Sr2Pd2GeSi (P4mm)
functional: DFT-PBEsol
electronic DOS in a window of about ±0.2 eV centered on the Fermi energy: 0.686 states/eV per atom

Ni-Cu-Al compound Ni3CuAl6 (P3m1), under +2.25% shear between [1-100] and [0001]
functional: DFT-HSE06
theoretical band gap: 0.00 eV

fcc argon, biaxial ε∥ = +1.6%, (111) plane
functional: DSH
remark: doubtful: the differences between the cells may be largely numerical noise or rounding
theoretical band gap: 14.76 eV
experiment: unstrained Ar (Fm-3m): band gap 14.15 eV

titanium palladium germanide (TiPdGe) (F-43m)
functional: DFT-r2SCAN
theoretical Eg (direct): 1.598 eV

Pb3Sn2SSe4 (R3m)
functional: DFT-PBEsol
heat of formation: -0.50 eV per atom

calcium rhodium carbide (CaRhC) (P4_2/mmc)
functional: DFT (LDA)
electronic DOS in a window of about ±0.2 eV centered on the Fermi energy: 0.526 states/eV per atom

PbSn2Se2Te (P3m1)
functional: DFT-HSE06
remark: doubtful: the cell may not be fully relaxed
theoretical band gap: 0.25 eV

Ti-Nb-Co-Ag compound TiNbCo4Ag2 (P-4m2)
functional: PBEsol+DMFT
theoretical band gap: 0.00 eV

TiCo5 (F-43m)
functional: PET-OMat-S (machine-learned potential)
heat of formation: -0.10 eV per atom

Mn-Co-Pt compound Mn2Co5Pt (P4mm)
functional: DFT-r2SCAN
electronic DOS in a window of about ±0.2 eV centered on the Fermi energy: 0.656 states/eV per atom
spin polarisation in the vicinity of the Fermi level: -56.08 %
largest single-site spin moment (m_max): 3.650 μ_B

Co-Al-Cu compound Co5AlCu (I4mm), biaxial ε∥ = -0.8%, (001) plane
functional: DFT-r2SCAN
electronic DOS in a window of about ±0.2 eV centered on the Fermi energy: 0.612 states/eV per atom
spin polarisation in the vicinity of the Fermi level: -55.19 %
largest single-site spin moment (m_max): 1.897 μ_B

Ba2IrO4 (I4/mmm), -0.8% biaxial strain in the (100) plane
functional: PET-MAD-S 1.6 (machine-learned potential)
mean atomic volume: 15.2 Å3/atom

MgRuCo2C (P4/mmm)
functional: DFT-r2SCAN
bulk modulus K: 141 GPa

CdCl2-type cobaltous chloride
functional: r²SCAN+SOC
largest single-site spin moment (m_max): 2.623 μ_B
maximum absolute m_orb over all atomic sites: 0.084 μ_B
experiment: ordered moment 3.1 μB (rhombohedral, for Co, neutron diffraction)

Fe4Co4SiGe3 (Cm)
functional: DFT-r2SCAN
remark: doubtful: this method may have relaxed the cell to another structure than the given one
magnetic moment: 1.19 μB per atom

Ta-W compound Ta6W (R-3)
functional: EAM (force field)
second-order elastic constant C44: 69.07 GPa
Poisson's ratio from the Hill-averaged bulk and shear moduli: 0.335
polycrystalline P-wave velocity: 4.261 km/s
transverse acoustic velocity vT in polycrystalline form: 2.125 km/s
Debye temperature from elastic constants: 272.6 K

Ca2SnPbAsP (P4mm), +3% biaxial strain in the (001) plane
functional: DFT-r2SCAN
electronic DOS in a window of about ±0.2 eV centered on the Fermi energy: 0.247 states/eV per atom
E_strain: 16.69 meV atom⁻¹
mean in-plane stress σ∥ (positive = tensile): 3.045 GPa

InGa2P2Sb (Imm2), biaxial ε∥ = +1%, (010) plane
functional: DFT-PBEsol
mean atomic volume: 24.6 Å3/atom

Ti3NbMn4 (Fmmm)
functional: DFT-PBEsol
crystallographic density Dx: 7.285 g/cm³
mean nearest-neighbour (NN) spacing: 2.556 Å
lattice constant a: 5.926 Å
lattice parameter b: 8.371 Å
c: 16.77 Å
average distance from the Nb site to its 8 nearest neighbors: 2.566 Å

Ag-Cu-La-Bi compound AgCu2LaBi2 (P-3m1)
functional: DFT-HSE06
remark: doubtful: it includes the strain energy of another functional's geometry
heat of formation: -0.37 eV per atom

C4H5IN2O (P-1)
functional: rVV10
hole effective mass mh* harmonically averaged over directions: 2.981 m_0

Zr-Fe-In compound Zr2Fe2In (P4/mbm)
functional: DFT-PBEsol
magnetic moment: 0.51 μB per atom

Nb-Au compound Nb8Au (I4/mmm), biaxial ε∥ = +1%, (001) plane
functional: PET-OMAD-S (machine-learned potential)
mean atomic volume: 17.6 Å3/atom

NaNCO (Cmcm), at p = 8 GPa
functional: HSE06+D3
mean atomic volume: 11.7 Å3/atom